Simulation summary

## NaCl-type strontium monoxide
DFT (LDA) results
average volume per atom: 16.3 Å³ per atom
experiment: volume 17.18 Å³/atom (diffraction)

## tetragonal LaC2 (space group I4/mmm), +1% uniaxial strain along [110]
MACE-MPA-0 (machine-learned potential) results
average volume per atom: 17.3 Å³ per atom
experiment: unstrained LaC2 (I4/mmm): volume 16.95 Å³/atom (diffraction)

## zincblende aluminum monophosphide (space group F-43m), at 6 GPa
DFT-PBEsol results
average volume per atom: 19.2 Å³ per atom

## rocksalt lead monoselenide (space group Fm-3m)
PET-OMAD-S (machine-learned potential) results
average volume per atom: 28.4 Å³ per atom
experiment: volume 28.71 Å³/atom (diffraction)